Simulation summary

Compound & Space group & Case & Functional & Remark & Result & measured \\
\hline
(111) fluorite CaF2 surface & - & d_slab = 9.4 Å & DFT (r2SCAN) & - & electron affinity 0.92 eV & - \\
(100) Nb2GeSe surface & Imm2, orthorhombic & d_slab = 6.9 Å & DFT (PBE) & - & mean distance to the nearest neighbour 2.572 Å; distance between the film's outermost nuclei 5.692 Å; shortest distance between two atoms 2.465 Å & - \\
CdZnSiS4 & Imma, orthorhombic & - & PET-MAD-S 1.6+D3(BJ) (machine-learned potential) & - & shear modulus (Hill average) 26.56 GPa; Young's modulus (Hill average) 72.22 GPa; highest zone-centre vibration of the computed cell 443.8 cm⁻¹; Poisson's ratio (Hill average) 0.360; longitudinal speed of sound in a polycrystal 5.405 km/s; transverse speed of sound in a polycrystal 2.530 km/s & - \\
RuNiSi4 & P4/mmm, tetragonal & - & DFT (r2SCAN) & - & volume 13.9 Å³/atom & - \\
(11-20) PbSnSTe surface & R3m, rhombohedral & d_slab = 8.6 Å & DFT-LDA & - & ionization energy 4.76 eV & - \\
Mg & Fm-3m & (311) surface, 8.1 Å film & DFT (PBEsol) & - & work function 3.66 eV & Mg (P63/mmc): work function 3.66 eV \\
Hg2SeTe & Pmc21 & - & Stillinger-Weber (force field) & - & volume 30.8 Å³/atom & - \\
(110) HfTiGe2Si2 surface & F222, orthorhombic & d_slab = 6.5 Å & r²SCAN+SOC & doubtful: it includes the strain energy of another functional's geometry & surface energy 1.51 J/m2 & - \\
GaAl2BAs4 & Pm, monoclinic & neutral vacancy on the As sublattice (VAs) (site 2 of 4), 32-atom cell, μi = μi(pure element) & DFT (PBE) & - & formation energy 3.24 eV & - \\
Tl3AsS3 & R3m, rhombohedral & Te incorporated on the As sublattice (TeAs), 1 out of 4 & MACE-MPA-0 (machine-learned potential) & - & substitution energy 0.96 eV & - \\
Mg5Hg3 & P63/mcm, hexagonal & - & DFT (PBE) & - & density of states within about 0.4 eV of the Fermi level 0.317 states/eV per atom & - \\
ZrTiGeSi3 & C2, monoclinic & - & PET-MAD-S 1.6 (machine-learned potential) & - & formation energy -0.46 eV/atom & - \\